First-principles data

We ran r²SCAN+rVV10 on monoclinic HfSn₃Se₂S₆ (C2/m, no. 12) and found that its calculated energy band gap is 0.8 eV. When a neutral oxygen interstitial defect (Oᵢ) in B1 HfN (32-atom host supercell) is calculated with DFT-PBE, the largest host-atom relaxation distance is 0.293 Å. When a neutral Li interstitial in Al6N5P (P3m1) (36-atom cell) is calculated with DFT-PBE, the electronic density of states near the Fermi level (within about 0.4 eV) is 0.138 states/eV per atom. When the (101) surface of phi-AgIn2 (I4/mcm) (11.1 Å film) is calculated with DFT-PBE, the surface energy per unit area is 0.4 J/m^2. When a neutral missing arsenic atom (V_As) in tetragonal Fe₂As (P4/nmm, no. 129) (in the arsenic-rich limit, using a cell of 24 atoms) is calculated with MACE-MPA-0 (machine-learned potential), the defect formation enthalpy ΔHf is 1.7 eV. We ran WC on the fluorite-type CoSi₂ (111) surface (Fm3̄m, no. 225) (18.4 Å thick) (remark: doubtful: it includes the strain energy of another functional's geometry) and found that its surface energy per unit area is 1.7 J/m^2. We ran DFT-PBEsol on tetragonal Th₂Al (I4/mcm, no. 140) and found that its B0 is 73 GPa. When a neutral Sb-on-In antisite (site 1 of 2) in In2GaSb3 (P3m1) (24-atom cell, from the pure elements) is calculated with DFT-PBE (remark: doubtful: it includes the strain energy of another functional's geometry), the defect formation enthalpy ΔHf is 1.6 eV. We ran DFT (LDA) on substitutional fluorine on the oxygen site (F_O) in CaCl2-type GeO₂ (Pnnm, no. 58) (-1% biaxial strain in the (100) plane, 1/16 doping) (remark: doubtful: it includes the strain energy of another functional's geometry) and found that its substitutional energy is 1.0 eV. We ran DFT (LDA) on the 6H-ZnS (101̄0) surface (P6₃mc, no. 186) (7.8 Å thick) and found that its electron affinity (EA) is 4.3 eV. Measurements on ZnS (phase not stated) find an electron affinity of 3.9 eV (300 K). We ran SevenNet-l3i5 (machine-learned potential) on the rock-salt NbC (001) surface (13.3 Å thick) and found that its surface energy per unit area is 1.6 J/m^2. When NbC (Fm-3m) is measured, the mean surface energy is 2.35 J/m². When the (010) surface of TaVO5 (P21/m) (9.3 Å film) is calculated with rSCAN, the electron affinity (EA) is 5.3 eV. When a sheet of monoclinic ordered HfS₁.₂₅Se₀.₇₅ (Cm, no. 8) (layer count 1) is calculated with r²SCAN+D3(BJ), the valence band maximum below the vacuum level is 6.3 eV. We ran DFT (LDA) on the (001) surface of Sc2AlAs3 (Immm) (5.7 Å film) and found that its vacuum work function is 4.0 eV. When a neutral missing oxygen atom (V_O) (next to 1 Cd and 3 Ga) in cubic MgCdGa₄O₈ (F4̄3m, no. 216) (28-atom host supercell) is calculated with DFT-PBE, the avg. 1NN radial relaxation around the defect (+ outward, − inward) is -0.124 Å and the largest host-atom relaxation distance is 0.598 Å. We ran PET-OMat-S+D3(BJ) (machine-learned potential) on TaReS4 (Pm) and found that its lowest optical phonon frequency at Γ (imaginary shown as negative) is 127.2 cm⁻¹. When tetragonal Li₄ZrTiSi₂O₁₀ (P4mm, no. 99) is calculated with DFT-HSE06, the calculated energy band gap is 5.1 eV. When 3R-CuInO₂ is calculated with DFT-PBEsol, the a is 3.311 Å and the c lattice constant is 17.31 Å. Measurements on CuInO2 (R-3m) find a = 3.292, c = 17.388 Å (diffraction). When the (11-20) surface of AgInSn (P3m1) (8.5 Å film) is calculated with DFT-PBEsol (remark: doubtful: it includes the strain energy of another functional's geometry), the surface energy per unit area is 0.4 J/m^2. When orthorhombic Al₂Ga₂As₃Sb (Pmm2, no. 25) is calculated with DFT-PBEsol, the B0 is 65 GPa. We ran optB88-vdW on cubic Ag₂O and found that its cell volume per atom is 19 Å³ per atom. As measured, it has a volume of 17.50 Å³/atom (diffraction). We ran DFT-PBEsol on the trigonal Cu₂InAlO₄ (101̄0) surface (P3̄m1, no. 164) (5.3 Å thick) and found that its mean nearest-neighbour (NN) spacing is 1.865 Å, its extent of the slab's atomic coordinates along the surface normal is 4.876 Å and its minimum interatomic distance is 1.822 Å. We ran DFT (LDA) on the WC-type MoN (112̄0) surface (4.3 Å thick) and found that its electronic density of states near the Fermi level (within about 0.2 eV) is 0.781 states/eV per atom. When a (110) film of NiAl (about 12 Å thick, with Pt for the outermost Al) is calculated with vdW-DF, the vacuum work function is 4.9 eV.